Calculated properties

When ordered In₀.₂₅Ga₀.₅Al₀.₂₅Sb (P3m1) is calculated with DFT-PBEsol, the volume is 30 Å³/atom.

We ran DFT-PBEsol on Cd₅Pt (Cmmm) and found that its density of states within about 0.2 eV of the Fermi level is 0.284 states/eV per atom, its shear modulus (Hill average) is 24.56 GPa, its Young's modulus (Hill average) is 67.71 GPa, its Poisson's ratio (Hill average) is 0.378, its longitudinal speed of sound in a polycrystal is 3.350 km/s and its transverse speed of sound in a polycrystal is 1.483 km/s.

We ran DFT-r2SCAN on PtAuSrSi₂ (I4̄m2) and found that its phonon-limited resistivity at 300 K is 38 μΩ cm.

When H2Mg2O3 (P-3m1) is calculated with vdW-DF-cx (remark: without LO-TO splitting), the highest zone-center phonon frequency is 3655 cm-1.

We ran DFT-r2SCAN on PtTaSr (P4/nmm) and found that its formation energy is -0.5 eV/atom.

Measurements on unstrained MgGeO3 (C2/c) find a volume of 10.88 Å³/atom (293 K, diffraction). We ran DFT-r2SCAN on post-perovskite MgGeO₃ (+2.25% uniaxial strain along [010]) and found that its volume is 9 Å³/atom.

When AlCu₂Rh (P4mm) is calculated with SCAN+rVV10, the density of states within about 0.2 eV of the Fermi level is 0.339 states/eV per atom and the mean Fermi velocity is 5.386 10⁵ m/s.

Measurements on CuGaSeTe (I-42d) find a band gap of 1.5 eV (film, optical transmittance and reflectance). When CuGaSeTe (I212121) (+0.8% biaxial strain in the (100) plane) is calculated with DFT-HSE06, the calculated band gap is 1.2 eV.

When SrCaNCl (R3m) is calculated with r2SCAN+D4, the lowest optical phonon at the zone centre (negative if imaginary) is 120.1 cm⁻¹, the mean electronic relative permittivity is 4.325, the long-wavelength refractive index (mean over directions) is 2.080 and the birefringence (extraordinary less ordinary index) is -0.087.

When NbVSe5 (Pnma) is calculated with DFT-PBEsol, the density of states within about 0.4 eV of the Fermi level is 0.446 states/eV per atom.

When SnPtBaSi₂ (I4mm) is calculated with DFT-r2SCAN, the volume is 22 Å³/atom.

When TiVSi (P4/nmm) is calculated with DFT-PBEsol, the formation energy is -0.4 eV/atom.

We ran DFT-HSE06 on C15 TiCo2 (Fd-3m) and found that its formation energy is 0.3 eV/atom.

We ran PET-MAD-S 1.6 (machine-learned potential) on GaAlRu₃W (I4/mmm) and found that its elastic Debye temperature is 399.1 K.

We ran PBEsol+DMFT on MgRuIrGe (F-43m) and found that its calculated band gap is 0.0 eV.

We ran LDA+SOC on GeSi₅ (P3m1) (at 0.5 GPa) and found that its calculated band gap is 0.4 eV.